hexagonal Mo2GaC (P-6m2), strained +2.25% in shear between [1-100] and [11-20] | AM05 (remark: doubtful: the average over energy may be far from the value at the Fermi level itself, and can even change the other way) | DOS within ~0.2 eV of EF 0.569 states/eV per atom
Pt3Co2 (Cmmm) | PBEsol | lowest optical phonon frequency at Γ (imaginary shown as negative) 77.62 1/cm
monoclinic C4H6Se4 (P21/c) | HSE06+D3(BJ) (remark: doubtful: the cell's symmetry or starting geometry may have kept it from a lower structure) | computed VBM–CBM gap 0.00 eV
RbHgTlCl6 (P312) | r2SCAN | VRH shear modulus G 4.18 GPa | Hill Young's modulus EH 11.48 GPa | elastic modulus C11 30.77 GPa | elastic modulus C12 19.96 GPa | elastic modulus C13 11.59 GPa
chalcopyrite copper gallium diselenide | HSE06 | computed VBM–CBM gap 1.43 eV; vs measured: band gap = 1.65 eV (chalcopyrite)
LiZn2AlSe4 (I-4) | HSE06 | computed VBM–CBM gap 3.02 eV
Ta4IrMg3 (Pmmm) | PBEsol (remark: doubtful: it relaxed to a cell whose proportions differ from the given one's by over 8%) | B0 143 GPa
tetragonal Ga2TeSe4 (I4/m) | r2SCAN | computed VBM–CBM gap 1.75 eV
tetragonal V2Au3 (I4/mmm), with the lattice vectors of Nb2Au3 | r2SCAN | DOS within ~0.2 eV of EF 1.023 states/eV per atom
LiMnSb (P4/nmm) | HSE06 (remark: not the ground state) | computed VBM–CBM gap 0.00 eV
hexagonal WSe2 (tungsten diselenide) (P-6m2) | HSE06+D3 | computed VBM–CBM gap 1.90 eV; vs measured: WSe2 (P-6m2): optical gap = 1.74 eV (film, 1 layer, 0 K, photoluminescence of the neutral exciton)
CsInSe3 (Cc) | HSE06 | mean In-site bond distance (CN = 4) 2.595 Å
trigonal KTlZn2As2 (P-3m1) | SevenNet-l3i5 (machine-learned potential) | E_form -0.32 eV atom⁻¹
Ba5Bi2OTe (P4/mmm) | LDA | directionally averaged hole effective mass (harmonic mean) 0.150 mₑ
K5PtAuO2 (P4/mmm) | LDA (remark: doubtful: it includes the strain energy of another functional's geometry) | E_form -0.82 eV atom⁻¹
trigonal RbNiO6I (P312) | PBEsol | volume 15.3 A^3/atom